When AlCuO2 (R3m, #160) is calculated with vdW-DF2 (remark: doubtful: it relaxed to a cell whose proportions differ from the given one's by over 8%), the formation energy from the elements is -2.04 eV/atom.

We ran LAK on CoCu3Mg4 (P4/mmm, #123) and found that its calculated Eg is 0.00 eV.

When Ca3O7Sn2 (I4/mmm, #139) is calculated with HSE06 (remark: doubtful: it includes the strain energy of another functional's geometry), the formation energy from the elements is -2.28 eV/atom.

When NiPtGe2 (P21/m) is calculated with r2SCAN, the formation energy from the elements is -0.23 eV/atom.

We ran PBEsol+DMFT on Co2Fe3Mn3Ni2 (P4mm, #99) (-2.25% biaxial strain in the (001) plane) and found that its maximum long-time d-shell magnetic moment in the paramagnetic phase is 1.550 Bohr magnetons, its largest instantaneous d-shell moment m_inst is 2.317 Bohr magnetons and its m*/m_band is 2.320.

Experimentally, Sr2ZnO2Cl2 (I4/mmm) has a band gap of 3.66 eV (powder, 295 K, diffuse reflectance). When Sr2ZnO2Cl2 (C2/m) is calculated with HSE06, the calculated Eg is 5.34 eV.

We ran r2SCAN+SOC on Ti2MoGe6 (C222) (+1% biaxial strain in the (001) plane) and found that its atomic volume is 15.7 Å3/atom.

Experimentally, unstrained Br2Sn (Pnma) has a band gap of 3.4 eV. We ran GW (G0W0@r2SCAN) on Br2Sn (Pnma, #62) (-3% uniaxial strain along [001]) and found that its calculated Eg (direct) is 3.621 eV.

When PdSi4Ti2Zr (Pm, #6) (+1.6% biaxial strain in the (010) plane) is calculated with LAK, the calculated Eg is 0.00 eV.

We ran HSE06 on AsFeTa (P-62m, #189) (remark: doubtful: it relaxed to a cell whose proportions differ from the given one's by over 8%) and found that its average DOS within approximately ±0.2 eV of the Fermi level is 0.281 states/eV per atom, its spin polarization near EF is 11.28 %, its modulus of rigidity (Hill average) is 53.46 GPa, its Young's modulus E in the Hill approximation is 143.9 GPa, its elastic stiffness constant C11 is 222.6 GPa and its elastic stiffness constant C12 is 131.2 GPa.

When AlCu2Sr2 (R-3m, #166) (+1.2% biaxial strain in the (0001) plane) is calculated with HSEsol, the calculated Eg is 0.00 eV.

We ran MS2 on AuGaSe2 (C2/m, #12) (on the lattice of AuAlSe2) and found that its calculated Eg is 0.24 eV.

When Ca2Ir4Sn3Zn (P-4m2, #115) is calculated with PET-OMAD-S (machine-learned potential), the lowest optical phonon frequency at Γ (imaginary shown as negative) is 34.65 1/cm.

When Au4Mn (C2/m, #12) is calculated with MACE-MPA-0 (machine-learned potential) (remark: not the ground state), the formation energy from the elements is -0.08 eV/atom.

We ran r2SCAN on ordered Mo0.5W0.5Al5 (P312, #149) and found that its formation energy from the elements is -0.23 eV/atom.

We ran PBEsol on FePt5 (Cmmm, #65) and found that its formation energy from the elements is -0.14 eV/atom.